At the r²SCAN level, Cd₂GeSiSb₄ (space group I4̄) shows a density of 5.449 g/cm³, a mean distance to the nearest neighbour of 2.660 Å, a lattice constant a of 6.373 Å, a lattice constant c of 12.20 Å and a mean distance from the Sb site to its 4 nearest neighbours of 2.724 Å.
At the PET-OMat-S (machine-learned potential) level, Ba₃Sb₂O₈ (space group R3̄m) shows a volume of 18.3 Å³/atom.
At the HSE06+D3(BJ) level, PtS2 (space group R-3m) (-3.6% biaxial strain in the (0001) plane, other dimensions held) shows a computed smallest direct gap of 1.680 eV.
According to r²SCAN, In₂Al₃N₅ (space group R3̄m) (remark: without LO-TO splitting) has a highest zone-center phonon of 747 cm-1.
At the LDA level, Sc₂MgSe₄ (space group R3m) shows a formation energy of -1.42 eV/atom.
According to EAM (force field), MoFe₄ (space group I4/m) has a bulk modulus of 184 GPa.
According to MACE-MPA-0 (machine-learned potential), Ta₂NbMn₃Co₃Ga₃ (space group Imm2) has a transverse speed of sound in a polycrystal of 2.878 km/s and an elastic Debye temperature of 403.6 K.
According to HSE12s, SrPtAl (space group P-62m) (on the lattice of CaPtAl) has a computed band gap of 0.00 eV.
At the PET-OMAD-S (machine-learned potential) level, Mo2IrNi (space group Pmmm) (remark: without LO-TO splitting) shows a highest zone-center phonon of 234 cm-1.
According to PBEsol, CsC₂O₂ (space group C2/m) (+2.4% uniaxial strain along [010], other dimensions held) (remark: without LO-TO splitting) has a highest zone-center phonon of 1769 cm-1.
In the lab, ZrO2 (Fm-3m) shows a volume of 11.34 Å³/atom (diffraction). According to SevenNet-l3i5 (machine-learned potential), cubic ZrO2 (space group Fm-3m) has a volume of 11.4 Å³/atom.
According to TPSS, CuSiAsSe (space group R3m) (remark: doubtful: it includes the strain energy of another functional's geometry) has a formation energy of -0.11 eV/atom.
According to HSE06, W₄Nb₃ (space group R3̄m) has a density of states within about 0.2 eV of the Fermi level of 0.424 states/eV per atom.
According to PBEsol, MgTiRhIn (space group F4̄3m) has a formation energy of -0.40 eV/atom.
At the PBEsol level, CsRbBi2S4 (space group C2) (+2.4% shear strain between [100] and [010]) shows a lowest optical phonon at the zone centre (negative if imaginary) of 33.70 cm⁻¹.
According to PET-OMat-S (machine-learned potential), YRhPdIn (space group F-43m) has a volume of 19.0 Å³/atom.
According to r2SCAN+D3(BJ), ilmenite-type ZnSiO3 (space group R-3) (remark: without LO-TO splitting) has a highest zone-center phonon of 802 cm-1.
At the r²SCAN level, Rh₃PtGa₂ (space group P2/m) shows a computed band gap of 0.00 eV.
According to r²SCAN, Y6MoO12 (space group R-3) (+3% shear strain between [11-20] and [1-100]) (remark: without LO-TO splitting) has a highest zone-center phonon of 763 cm-1.
According to HISS, YNiHgGe₂ (space group I4̄m2) (on the lattice of YNiHgSi2) has a computed band gap of 0.00 eV.
According to r²SCAN, Sn₄O (space group Pm3̄m) has a volume of 23.3 Å³/atom.
At the PBEsol level, Zr₃NbGa₂N₂ (space group P3m1) shows a lowest optical phonon at the zone centre (negative if imaginary) of 75.67 cm⁻¹.
According to r²SCAN, Zn₆S₅Te (space group Cm) (+1% uniaxial strain along [010]) has a volume of 21.0 Å³/atom.
At the r2SCAN+rVV10 level, K₂LiScI₂Br₄ (space group I4/m) (-1.5% biaxial strain in the (110) plane) shows an energy relative to the unstrained cell of 1.831 meV/atom and a mean in-plane stress, positive in tension of -0.648 GPa.